Task: estimate the HSE06 hybrid DFT result for ordered Cs$_{0.5}$Rb$_{0.5}$CuS$_2$ (space group Amm2) ((1,1) superlattice).
Answer: computed band gap 1.57 eV

In the lab, HfO2 (P21/c) shows a volume of 11.53 Å³/atom (diffraction).
Q: What does SevenNet-l3i5 (machine-learned potential) give for anatase hafnium oxide?
A: The volume per atom is 14.2 Å^3/atom.

Q: What does SevenNet-l3i5 (machine-learned potential) give for ordered TaWGe$_{0.5}$Si$_{3.5}$ (space group Imm2) ((1,1) superlattice)?
A: The Hill-averaged shear modulus G$_H$ is 92.05 GPa, the Young's modulus (Voigt–Reuss–Hill average) is 239.4 GPa, the maximum zone-centre phonon frequency ω$_{max}$ of the modelled cell is 436.8 cm^-1, the Poisson's ratio (Voigt–Reuss–Hill average) is 0.300, the longitudinal wave velocity of the polycrystalline aggregate is 5.805 km s⁻¹ and the polycrystalline shear wave velocity is 3.101 km s⁻¹.

Q: What does PBE+D3(BJ) give for Al2AsPS4Se4 (space group P2) (1 + 1 superlattice)?
A: The volume per atom is 25.3 Å^3/atom.

Measurements on Au (P63/mmc) find a volume of 17.77 Å³/atom (diffraction).
Q: What does DFT (PBE) give for hcp gold?
A: The volume per atom is 18.0 Å^3/atom.

Q: What does PBEsol+D3 give for a sheet of InTe (two layers, parallel, Te over a hollow) (remark: doubtful)?
A: The CBM depth below vacuum is 3.96 eV.

Q: What does HSE06 hybrid DFT give for Pb4SSe3 (space group Pmm2)?
A: The computed band gap is 0.65 eV.

Q: What does DFT (PBE) give for ordered Mo$_{0.5}$W$_{0.5}$O$_3$ (space group P2$_1$/m) ((2,2) superlattice) (remark: doubtful: it includes the strain energy of another functional's geometry)?
A: The formation energy is -2.03 eV per atom.

Task: estimate the MACE-MPA-0 (machine-learned potential) result for LuYO$_3$ (space group P$\bar{3}$m1) ((2,2) superlattice).
Answer: bulk modulus B$_0$ 157 GPa

Task: estimate the PET-MAD-S 1.6 (machine-learned potential) result for ZrTiSiGe (space group Pm).
Answer: formation energy -0.81 eV per atom

Q: What does r2SCAN meta-GGA give for HgGeN$_2$ (space group P3m1) (remark: doubtful: it includes the strain energy of another functional's geometry)?
A: The formation energy is 0.63 eV per atom.

Task: estimate the SevenNet-0 (machine-learned potential) result for ordered InP$_{0.5}$Sb$_{0.5}$ (space group R3m).
Answer: Hill-averaged shear modulus G$_H$ 11.82 GPa, Young's modulus (Voigt–Reuss–Hill average) 32.16 GPa, elastic constant C$_{11}$ 54.32 GPa, elastic constant C$_{12}$ 29.09 GPa, elastic constant C$_{13}$ 28.93 GPa and elastic constant C$_{33}$ 62.48 GPa

Q: What does MACE-MPA-0 (machine-learned potential) give for ordered K$_{0.5}$Na$_{0.5}$Au (space group P4/mmm)?
A: The bulk modulus B$_0$ is 20 GPa.

Q: What does PET-OMAD-S (machine-learned potential) give for ScInN2 (space group P3m1) (4 + 4 superlattice)?
A: The volume per atom is 14.5 Å^3/atom.

Q: What does r2SCAN+D3(BJ) give for a sheet of indium monosulfide (InS) (bilayer, 0° twist, S atop In)?
A: The CBM depth below vacuum is 4.59 eV.

Task: estimate the DFT-LDA result for a sheet of AsSbSe$_2$Te (bilayer, one layer rotated by 180°, Se directly above As) (remark: doubtful).
Answer: ionisation energy 5.32 eV

Task: estimate the r2SCAN meta-GGA result for TiVO4 (space group Pnc2).
Answer: near-Fermi-level density of states (DOS, window half-width ≈ 0.4 eV) 0.256 states/eV per atom, spin polarization ratio near the Fermi energy 99.72 % and maximum spin magnetic moment on a single atom 1.021 μ_B

Task: estimate the HSE06@PBE result for ordered AgGa$_{0.5}$Al$_{0.5}$O$_2$ (space group P$\bar{3}$m1).
Answer: computed band gap 2.20 eV

Q: What does DFT (PBEsol) give for Mn2Al2SiGe (space group P4/nmm) (2 + 2 superlattice)?
A: The net magnetic moment μ is 0.55 Bohr magnetons per atom.

Task: estimate the PBE+D3(BJ) result for a sheet of GaIn$_2$Se$_4$ (bilayer, one layer rotated by 180°, Se directly above In) (remark: doubtful).
Answer: vacuum work function 4.15 eV

Task: estimate the EAM (force field) result for PdCoFe (space group P3m1).
Answer: Hill-averaged shear modulus G$_H$ 52.78 GPa, Young's modulus (Voigt–Reuss–Hill average) 143.1 GPa, elastic constant C$_{11}$ 263.9 GPa, elastic constant C$_{12}$ 130.5 GPa, elastic constant C$_{13}$ 106.0 GPa and elastic constant C$_{33}$ 275.1 GPa

Task: estimate the r2SCAN meta-GGA result for a sheet of MoSeTe (bilayer, 0° twist, Te atop Se).
Answer: computed band gap 0.82 eV

Q: What does AM05 give for TaSbNb$_2$C$_2$S$_2$ (space group Pmn2$_1$) ((2,2) superlattice)?
A: The volume per atom is 14.4 Å^3/atom.

Task: estimate the PET-MAD-S 1.6 (machine-learned potential) result for ordered Mg$_{0.5}$Zn$_{0.5}$S$_{0.5}$Se$_{0.25}$Te$_{0.25}$ (space group P1) ((2,2) superlattice).
Answer: Hill-averaged shear modulus G$_H$ 21.49 GPa, Young's modulus (Voigt–Reuss–Hill average) 56.99 GPa, Poisson's ratio (Voigt–Reuss–Hill average) 0.326, longitudinal wave velocity of the polycrystalline aggregate 4.643 km s⁻¹, polycrystalline shear wave velocity 2.360 km s⁻¹ and Debye characteristic temperature from elastic data 272.2 K